| Compound | Symmetry | System | Theory | Remark | Result | lab value |
|---|---|---|---|---|---|---|
| GaIn4As5 | No. 82 | - | mBJ | - | calculated minimum vertical band gap 0.699 eV | In0.8Ga0.2As (alloy, zinc blende, F-43m): band gap = 0.55 eV (film, 77 K, photoluminescence) |
| NbMnC | P-62m | - | PET-OMat-S (machine-learned potential) | - | lowest optical phonon frequency at Γ (imaginary shown as negative) 186.4 1/cm | - |
| C10HgMn2O10 | No. 2 | - | r²SCAN+rVV10 | - | atomic volume 14.7 Å3/atom | volume = 16.19 Å³/atom (diffraction) |
| Al3Ga2B3N8 | No. 187 | - | MACE-MPA-0+D3(BJ) (machine-learned potential) | without LO-TO splitting | ω_max(Γ) 1134 1/cm | - |
| AsTeCl | - | ultrathin sheet | HSE | doubtful | ionization potential 5.84 eV | - |
| PtCoFe9Mn | No. 139 | I4/mmm ordered phase, 0% dissimilar pairs | BEEF-vdW | doubtful: it includes the strain energy of another functional's geometry | formation enthalpy -0.01 eV/atom | - |
| NbAl3O7 | No. 62 | - | HSE | doubtful: the cell is unstable against strain in DFT | bulk modulus K 61 GPa | - |
| HgCd3SeTe3 | No. 156 | - | Stillinger-Weber (force field) | - | atomic volume 32.3 Å3/atom | - |
| Ag2UF6 | P-62m | - | PBEsol+U | - | shear modulus (VRH average) 10.85 GPa; polycrystalline Young's modulus (Hill) 31.06 GPa; largest local magnetic moment (spin contribution) 1.681 μB; polycrystalline Poisson's ratio ν (Hill average) 0.431; polycrystalline longitudinal sound velocity 3.428 km s⁻¹; transverse sound velocity vt of the polycrystalline aggregate 1.194 km s⁻¹ | - |
| C10H2F4O2S | No. 2 | external pressure of 1 GPa | r²SCAN+D3(BJ) | - | atomic volume 10.9 Å3/atom | C10H2F4O2S (P-1) at ambient pressure: volume = 11.88 Å³/atom (120 K, diffraction) |
| Hf2CS MAX phase | No. 194 | - | r²SCAN | - | a 3.374 Å; c 11.99 Å; theoretical density 11.27 g/cm3; average nearest-neighbor distance 2.377 Å; shortest C nearest-neighbour distance 2.284 Å; longest C bond length in the first coordination shell 2.284 Å | a = 3.36, c = 11.99 Å (MAX phase) |
| NiPt2Fe | No. 123 | strained +4.5% in shear between [110] and [001] | HSE | - | calculated energy band gap 0.00 eV | - |
| Co5RuW2 | No. 38 | -1.5% axial strain in the [010] direction | LDA | - | calculated energy band gap 0.00 eV | - |
| SnCu4 | No. 166 | - | GGA-PBEsol | - | a 2.869 Å; c 30.17 Å; theoretical density 8.639 g/cm3; average nearest-neighbor distance 2.545 Å | - |
| NiPd2Mn3 | No. 74 | - | PET-OMat-S (machine-learned potential) | without LO-TO splitting | ω_max(Γ) 230 1/cm | - |
| C10H6Ga2F4N4 | No. 12 | -1.5% axial strain in the [001] direction | HISS | - | calculated minimum vertical band gap 5.388 eV | - |